Calculated properties

Calculations on a substitutional cadmium impurity in Ag in Fm-3m, No. 225 (1 of 27 replaced) with PBEsol (remark: doubtful) yield a density of states within about 0.4 eV of the Fermi level of 0.286 states/eV per atom. With PBE+D3(BJ), we obtain for the (0 1 0) facet of InTe in C2/m, No. 12 (film 8.9 angstroms in thickness) (remark: doubtful: it includes the strain energy of another functional's geometry) a surface energy of 0.44 J/m2. With PBE, we obtain for an arsenic-on-germanium substitution (next to 3 Hf and 1 Sn) in SnHfGe2 in R3m, No. 160 (doped with 25% arsenic) a lattice constant a of 4.327 Å, a lattice constant c of 21.74 Å, a mean distance from the doped site to its 4 nearest neighbours of 2.686 Å and a change in volume per atom of -0.408 %. Calculations on the (0 0 1) facet of clinoenstatite-type MgGeO3 (film 5.1 angstroms in thickness) with HSE06@PBE yield a calculated band gap of 4.42 eV. Experiment gives bulk MgGeO3 (Pbca) an optical gap of 5.68 eV (polycrystal, 295 K, diffuse reflectance).